First-principles data

compound  space group  observed  theory  remark  result
cubic perovskite SrMnO3  -  ordered moment 2.6 μB (cubic perovskite, for Mn)  r2SCAN+U+rVV10  -  largest atomic moment 2.49 μB; magnetisation 0.00 T; lead of parallel spins over the best other order -80 meV per magnetic atom
KFe2O4  P-1  -  r2SCAN+U+rVV10  -  largest atomic moment 3.94 μB; magnetisation 0.00 T; lead of parallel spins over the best other order -63 meV per magnetic atom
BaBi2O4Cl  P4/mmm  -  r2SCAN+rVV10  -  largest atomic moment 0.25 μB; magnetisation 0.08 T; size of the spin polarisation at Fermi level 91 %; lead of parallel spins over the best other order 0.3 meV per magnetic atom
SrMnOF4  P2_1  -  r2SCAN+U  the magnetic order is undecided  largest atomic moment 2.50 μB; magnetisation 0.39 T; lead of parallel spins over the best other order 0.0 meV per magnetic atom
Tm4SiC2  Cmcm  -  r2SCAN meta-GGA  4f moments left out  largest atomic moment 0.05 μB; magnetisation 0.04 T; size of the spin polarisation at Fermi level 68 %
V2O3F  Pc  -  r2SCAN+U  -  largest atomic moment 1.44 μB; magnetisation 0.57 T; lead of parallel spins over the best other order 10.1 meV per magnetic atom
Eu3CuBe2Ge3  P-6m2  -  r2SCAN meta-GGA  -  largest atomic moment 6.76 μB; magnetisation 1.29 T; size of the spin polarisation at Fermi level 87 %; lead of parallel spins over the best other order 0.0 meV per magnetic atom
ScMoF6  Fm-3m  -  r2SCAN+U  -  largest atomic moment 1.75 μB; magnetisation 0.00 T; lead of parallel spins over the best other order -2 meV per magnetic atom
Sr3Co2O6  Imm2  Sr3Co2O6 (R-3c): saturation moment per atom 0.4091 μB (powder, in a saturating field, SQUID magnetometry)  r2SCAN+U  -  largest atomic moment 2.76 μB; magnetisation 0.00 T; lead of parallel spins over the best other order -225 meV per magnetic atom
FeAu(CN)3  Aem2  -  r2SCAN meta-GGA  the magnetic order is undecided  largest atomic moment 3.22 μB
VI2  Pbcn  -  r2SCAN+U+rVV10  -  largest atomic moment 2.70 μB; magnetisation 0.37 T; lead of parallel spins over the best other order 5 meV per magnetic atom
Mn3FeB4  Pm  -  GGA-PBE  -  largest atomic moment 1.84 μB; magnetisation 1.26 T; size of the spin polarisation at Fermi level 41 %; lead of parallel spins over the best other order 113 meV per magnetic atom
Li3Mg2Cr3O8  F222  -  r2SCAN+U  -  largest atomic moment 2.43 μB; magnetisation 0.00 T; lead of parallel spins over the best other order -32 meV per magnetic atom
MnI2  Pbcn  MnI2 (CdI2 type, P-3m1): ordered moment 4.6 μB (for Mn, helimagnetic phase)  r2SCAN+U+rVV10  -  largest atomic moment 4.60 μB; magnetisation 0.00 T; lead of parallel spins over the best other order -25 meV per magnetic atom
TiHg  P4/mmm  -  r2SCAN meta-GGA  -  largest atomic moment 1.01 μB; magnetisation 0.00 T; size of the spin polarisation at Fermi level 0.0 %; lead of parallel spins over the best other order -5 meV per magnetic atom
U3BC3  P4/nmm  -  r2SCAN meta-GGA  -  largest atomic moment 1.18 μB; magnetisation 0.05 T; size of the spin polarisation at Fermi level 19 %; lead of parallel spins over the best other order -21 meV per magnetic atom
Fe3MoO6  R3  -  r2SCAN+U  -  largest atomic moment 3.91 μB; magnetisation 0.22 T
BeCoF4  Cmcm  -  r2SCAN+U  -  largest atomic moment 2.62 μB; magnetisation 0.00 T; lead of parallel spins over the best other order -1 meV per magnetic atom
AgNiF4  P21/c  -  r2SCAN meta-GGA  the magnetic order is undecided  largest atomic moment 1.48 μB; magnetisation 0.16 T; size of the spin polarisation at Fermi level 97 %; lead of parallel spins over the best other order 3 meV per magnetic atom
Mn3SeS2  Cmcm  -  HSE06 hybrid DFT  -  largest atomic moment 4.42 μB; magnetisation 0.00 T; lead of parallel spins over the best other order -139 meV per magnetic atom
CrAsO4  I4_1md  -  GGA-PBE  -  largest atomic moment 2.17 μB; magnetisation 0.00 T; size of the spin polarisation at Fermi level 0.0 %; lead of parallel spins over the best other order -33 meV per magnetic atom
KCo2F6  F-43m  -  HSE06 hybrid DFT  -  largest atomic moment 3.18 μB; magnetisation 0.00 T
EuTa3Se6  P6_322  -  r2SCAN meta-GGA  -  largest atomic moment 6.76 μB; magnetisation 0.33 T; size of the spin polarisation at Fermi level 43 %; lead of parallel spins over the best other order 0.0 meV per magnetic atom
AcFe5As3  P2_1/m  -  r2SCAN meta-GGA  -  largest atomic moment 2.95 μB; magnetisation 0.63 T; size of the spin polarisation at Fermi level 38 %; lead of parallel spins over the best other order -4 meV per magnetic atom